CsNdHgSe3 (Cmcm): theory against experiment

Volume: expt.: 31.80 Å³/atom (153 K, diffraction) | calculated: HSE 33.62 Å³/atom; r²SCAN 33.32 Å³/atom; r2SCAN+rVV10 32.14 Å³/atom
Density: expt.: 6.219 g/cm³ (orthorhombic, 153 K, calculated from X-ray cell) | calculated: r²SCAN 5.94 g/cm³; r2SCAN+rVV10 6.13 g/cm³; HSE 5.88 g/cm³